First-principles data

compound; symmetry; case; functional; remark; result; lab value
scheelite-type ScVO4; -; (001) biaxial strain, ε = +0.75%; r2SCAN+D3(BJ); -; calculated energy band gap 2.76 eV; unstrained ScVO4 (I41/amd): optical gap = 3.49 eV (77 K, lowest band of the luminescence excitation spectrum)
NbVB2; Amm2; -; MACE-MPA-0 (machine-learned potential); -; heat of formation -0.77 eV per atom; -
Cs4RbCuO2Te; P4/mmm; -; HSE06 hybrid DFT; -; calculated minimum direct band gap 1.966 eV; -
TiVP; P-62m; -; MACE-MPA-0 (machine-learned potential); -; heat of formation -1.05 eV per atom; -
Cd2HgS2Te; Imm2; -; GGA-PBEsol; -; min. optical phonon freq. at Γ (imag. as negative) 29.04 cm-1; -
BaSrMg; F-43m; in the BaSrIn lattice; rev-vdW-DF2; -; "density of states within about 0.2 eV of the Fermi energy 1.544 states/eV per atom; avg. Fermi velocity v_F 2.789 10⁵ m/s"; -
thortveitite-type Sc2Si2O7; -; (100) biaxial strain, ε = +3%; r2SCAN meta-GGA; without LO-TO splitting; ω_max(Γ) 1151 cm-1; -
Cr2MoVN4; P3m1; +2.4% biaxial strain in the (0001) plane, other dimensions held; HSEsol+SOC; -; calculated energy band gap 0.00 eV; -
KNbO3; R-3; -; r2SCAN meta-GGA; -; volume 15.2 Å³ per atom; KNbO3 (P4mm): volume = 12.98 Å³/atom (diffraction)
Ba3SiO5; P-43m; -; rigid-ion Morse (force field); -; volume 18.9 Å³ per atom; Ba3SiO5 (I4/mcm): volume = 16.62 Å³/atom (diffraction)
LiTaOsGe; F-43m; -; mBEEF; -; calculated minimum direct band gap 1.771 eV; -
ordered Sn0.8Ge0.2Te; I4; [100], [001] shear strain component = +2.25%; HSE06 hybrid DFT; -; calculated energy band gap 0.43 eV; -
ordered NbSe0.5S1.5; P-3m1; -; GFN1-xTB (tight binding); -; "density of states within about 0.4 eV of the Fermi energy 0.946 states/eV per atom; largest normal-mode wavenumber at the simulation cell's Brillouin-zone center 348.7 cm-1; ΔH_mix relative to NbSe2 (P-3m1) and NbS2 (P-3m1) -49.04 meV atom⁻¹"; -
GdScO3; Pnma; -2% uniaxial strain along [001]; GGA-PBEsol; -; min. optical phonon freq. at Γ (imag. as negative) 83.19 cm-1; -
Zr3Mo2; R-3m; -; r2SCAN meta-GGA; -; "ρ_calc 7.852 g/cm3; mean distance to the closest neighbouring atom 2.757 Å; a-axis lattice constant 4.806 Å; lattice parameter c 14.77 Å; average nearest-neighbor distance at the 14-coordinate Zr site 3.146 Å"; -
SiC; P3m1; uniaxial strain ∥ [11-20]: -1.5%; HSE06 hybrid DFT; -; "a-axis lattice constant 3.069 Å; lattice parameter c 12.58 Å; ρ_calc 3.273 g/cm3; mean distance to the closest neighbouring atom 1.870 Å; d_min(C–first shell) 1.869 Å; first-shell C bond distance (max.) 1.889 Å"; unstrained SiC (α, P63mc): density = 3.2 g/cm³ (ceramic, sintered)
Sc2SiS; R-3m; -; r2SCAN+SOC; -; "density of states within about 0.2 eV of the Fermi energy 0.264 states/eV per atom; avg. Fermi velocity v_F 4.843 10⁵ m/s"; -
MgY2Ag; Fm-3m; -; N12; -; min. optical phonon freq. at Γ (imag. as negative) 87.64 cm-1; -
ScInN2; P3m1; -; HSE06 hybrid DFT; -; calculated energy band gap 2.44 eV; -
ordered Ta0.5Nb0.5Co2Al3; I4/mmm; -; HISS; -; density of states within about 0.4 eV of the Fermi energy 0.269 states/eV per atom; -
Sc4C2SSe; P-6m2; -; PET-OMAD-S (machine-learned potential); without LO-TO splitting; ω_max(Γ) 567 cm-1; -
K2NaP; F-43m; -; MACE-MPA-0 (machine-learned potential); -; incompressibility 23 GPa; -
FeSi; Pm-3m; -; r2SCAN+rVV10; -; calculated energy band gap 0.00 eV; FeSi (P213): band gap = 0.04 eV (approximate value, correlation-induced gap)
ordered Sn0.4Si0.1Ge0.5; Cm; -; GGA-PBEsol; without LO-TO splitting; ω_max(Γ) 361 cm-1; -
Sc3N2S; Immm; -; GGA-PBEsol; -; min. optical phonon freq. at Γ (imag. as negative) 140.4 cm-1; -
BaCa8P6; R-3; -; r2SCAN meta-GGA; -; Θ_D (elastic) 326.5 K; -
GeSn5C2; R3m; -; GGA-PBEsol; without LO-TO splitting; ω_max(Γ) 643 cm-1; -
Na2YBiO4; P2/m; -; GGA-PBEsol; -; "min. optical phonon freq. at Γ (imag. as negative) 69.56 cm-1; mean clamped-ion dielectric constant 4.534; zero-frequency electronic refractive index (directional average) 2.129"; -
CaZn3O4; P-43m; -; r2SCANh; -; calculated energy band gap 2.80 eV; -
BeCdSn2As4; I-4; -; r2SCAN meta-GGA; -; min. optical phonon freq. at Γ (imag. as negative) 63.37 cm-1; -
LaPt4Ag; P-6m2; -; SG4; without LO-TO splitting; ω_max(Γ) 230 cm-1; -
Mo3Pb; Pm-3n; -; r2SCAN meta-GGA; -; heat of formation 0.42 eV per atom; -